DFT results

## Au2ZnSiS4 (space group I-42m)
PBEsol results
remark: doubtful: the gap is so narrow that the bands may be inverted
electron band mass: 0.08 m_e

## Ba1 Br2 Cl1 Cs1 (space group P4/mmm), cell parameters taken from CsPbClBr$_2$
MACE-MPA-0+D3(BJ) (machine-learned potential) results
Voigt–Reuss–Hill shear modulus: 8.81 GPa
Young's modulus (Voigt–Reuss–Hill average): 24.38 GPa
stiffness matrix element C11: 82.93 GPa
stiffness matrix element C12: 9.78 GPa
stiffness matrix element C13: 9.57 GPa
stiffness matrix element C33: 88.71 GPa

## α-gallium fluoride
PBEsol results
remark: doubtful: two programs disagree under PBEsol
reciprocal of the direction-averaged inverse hole effective mass: 4.178 m_e

## Mg1 O2 Zn1 (space group Pmn2$_1$), -2% strain applied along the [010] axis
rigid-ion Morse (force field) results
mean atomic volume: 11.8 Å³ per atom

## Ga1 In3 Sb4 (space group P$\bar{4}$3m)
LDA results
remark: doubtful
softest optical mode frequency at q = 0 (negative if unstable): 40.05 cm^-1

## MnTe (space group Fm-3m)
PBEsol results
remark: not the ground state
θ$_D$^el: 256.9 K
experiment: MnTe (hexagonal, P63/mmc): Debye temperature 160 K

## rock-salt lanthanum antimonide, (001)-plane biaxial strain: -2%
PBE results
ρ: 6.398 g/cm^3
mean nearest-neighbour (NN) spacing: 3.207 Å
shortest Sb–X distance (X in the first shell): 3.207 Å
longest Sb bond length in the first coordination shell: 3.288 Å
relative change in the (001) interplanar spacing: 0.475 %

## C2 Hf1 Si1 (space group P6$_3$mc), (10$\bar{1}$0)-plane biaxial strain: +1%
PBE+SOC results
mean atomic volume: 13.5 Å³ per atom

## Hg1 Ni1 O2 (space group R$\bar{3}$m)
PBEsol results
ρ: 9.861 g/cm^3
mean nearest-neighbour (NN) spacing: 2.137 Å
unit cell dimension a: 2.853 Å
lattice constant c: 20.88 Å
avg. NN distance at the Hg site (6 neighbors): 2.853 Å

## Al1 Ga1 In4 N6 (space group Cm)
GFN1-xTB (tight binding) results
mean atomic volume: 15.6 Å³ per atom

## GeSSe, sheet, on the lattice of SnSSe
HSE06 results
calculated band-gap energy: 1.18 eV

## ZrSiO4 (space group F-43m)
TPSS results
calculated band-gap energy: 5.28 eV
experiment: ZrSiO4 (I41/amd): band gap 7.1 eV (estimate from synchrotron-excited luminescence spectra)

## Cd2 Fe1 O6, 2D form
r2SCAN results
density of states within about 0.2 eV of the Fermi energy: 0.404 states/eV per atom
maximum local spin moment: 2.816 μ_B

## Ga3 In1 S4 (space group P3m1), cell parameters taken from InGa$_3$Se$_4$
SCAN results
calculated minimum direct band gap: 1.075 eV

## Cl4 Hg1 Zn1, 2D form, uniaxial ΔL/L$_0$ = +3% along the in-plane direction orthogonal to a shortest lattice vector
revPBE results
conduction band minimum below the vacuum level: 4.95 eV

## AgAl2NbCo8 (space group P3m1)
r2SCAN results
remark: doubtful: it includes the strain energy of another functional's geometry
formation energy: -0.05 eV atom⁻¹

## Ag3In (space group P-3m1), -2.4% biaxial strain in the (0001) plane
r2SCAN results
unit cell dimension a: 2.955 Å
lattice constant c: 9.712 Å
ρ: 9.913 g/cm^3
mean nearest-neighbour (NN) spacing: 2.906 Å
shortest In–X distance (X in the first shell): 2.955 Å
longest In bond length in the first coordination shell: 3.046 Å

## SrSbSe3 (space group R-3)
PET-OMAD-S+D3(BJ) (machine-learned potential) results
bulk modulus B: 25 GPa

## Al1 Cu1 (space group Pm$\bar{3}$m)
EAM (force field) results
mean atomic volume: 14.0 Å³ per atom
experiment: Al1 Cu1 (C2/m): volume 14.03 Å³/atom (diffraction)

## Hg1 Mg4 Te5 (space group Imm2)
LDA results
remark: doubtful: the cell isn't fully relaxed
θ$_D$^el: 174.1 K

## CuAu-ordered InGaP$_2$
SevenNet-l3i5+D3(BJ) (machine-learned potential) results
remark: without LO-TO splitting
highest Γ-point phonon frequency: 348 cm^-1
experiment: InGaP2 (alloy, F-43m): highest zone-centre phonon 372 cm⁻¹ (infrared transmission)

## β′-AgMg
EAM (force field) results
mean atomic volume: 19.7 Å³ per atom
experiment: volume 16.85 Å³/atom (diffraction)

## Mo1 S4 W1, 2D form, uniaxial ΔL/L$_0$ = +2% along the in-plane direction orthogonal to a shortest lattice vector
PBEsol results
ionisation energy: 5.89 eV

## S1 Se1 Zn2 (space group P3m1), -1.5% strain applied along the [11$\bar{2}$0] axis
r2SCAN results
avg. transverse strain ε$_T$: 0.429 %